DFT results

MnPt7 [I4/mmm] by r²SCAN (remark: doubtful: it includes the strain energy of another functional's geometry) -> formation enthalpy -0.27 eV per atom
AuCl3 [P21/c] by PET-OMAD-S+D3(BJ) (machine-learned potential) -> mean atomic volume 23.7 Å3/atom [expt.: volume 26.81 Å³/atom (diffraction)]